Simulation summary

GaPd<sub>4</sub>Sc<sub>2</sub>Y in #166 was studied in r2SCAN, where its volume equals 18.1 Å³/atom.
Within r²SCAN+rVV10, Sn<sub>4</sub>InTe<sub>5</sub> in #166 is found to have a volume of 31.2 Å³/atom.
In<sub>5</sub>RhLa<sub>3</sub> in #189 was studied in r2SCAN, where its volume equals 26.8 Å³/atom.
Within r2SCAN, In<sub>2</sub>Y<sub>13</sub> in #2 is found to have a volume of 31.6 Å³/atom.
Within r2SCAN, Fe<sub>2</sub>La<sub>3</sub> in #12 is found to have a volume of 28.0 Å³/atom.
AuRhV<sub>6</sub> in #200 was studied in r2SCAN, where its volume equals 13.9 Å³/atom.
Within r2SCAN, Ca6ZnAl2 in Immm is found to have a volume of 32.1 Å³/atom.
ZnAu<sub>2</sub>Mg<sub>3</sub>Sc<sub>2</sub> in #115 was studied in r2SCAN, where its volume equals 18.6 Å³/atom.
Pd<sub>4</sub>MoTi<sub>5</sub> in #123 was studied in r2SCAN, where its volume equals 15.7 Å³/atom.
Within r²SCAN+rVV10, Pt<sub>5</sub>PdSe<sub>12</sub> in #12 is found to have a volume of 21.9 Å³/atom.
Na4U3S8 in R-3m was studied in r²SCAN+rVV10, where its volume equals 26.2 Å³/atom.
Within r2SCAN, AlCu<sub>2</sub>Mg in #225 is found to have a volume of 13.8 Å³/atom.
C<sub>7</sub>H<sub>13</sub>NO<sub>2</sub>S<sub>2</sub> in #4 was studied in r²SCAN+rVV10, where its volume equals 8.8 Å³/atom.
Au<sub>11</sub>SrGe in #12 was studied in r2SCAN, where its volume equals 19.4 Å³/atom.
CoZrGe<sub>3</sub> in #65 was studied in r2SCAN, where its volume equals 16.5 Å³/atom.
In experiments on Ta2Rb3AsS11 (Cc), the volume is 25.67 Å³/atom (100 K, diffraction). Within r²SCAN+rVV10, Ta<sub>2</sub>Rb<sub>3</sub>AsS<sub>11</sub> in #9 is found to have a volume of 25.8 Å³/atom.
Within r²SCAN+U, U<sub>2</sub>Cs<sub>5</sub>F<sub>12</sub> in #12 is found to have a volume of 22.3 Å³/atom.
Within r2SCAN, KTbCr2O8 in P212121 is found to have a volume of 14.7 Å³/atom.
Within r2SCAN, Zn<sub>3</sub>Au<sub>4</sub>Ag in #139 is found to have a volume of 16.1 Å³/atom.
Within r2SCAN, W<sub>3</sub>Ti<sub>2</sub>As<sub>4</sub> in #8 is found to have a volume of 17.1 Å³/atom.
Within r2SCAN, AgSe<sub>2</sub>O<sub>5</sub> in #60 is found to have a volume of 15.2 Å³/atom.
Within r2SCAN, CuRuLa in #74 is found to have a volume of 18.1 Å³/atom.
AuAgMg in #63 was studied in r2SCAN, where its volume equals 17.3 Å³/atom.
TlNaKF<sub>5</sub> in #15 was studied in r2SCAN, where its volume equals 17.8 Å³/atom.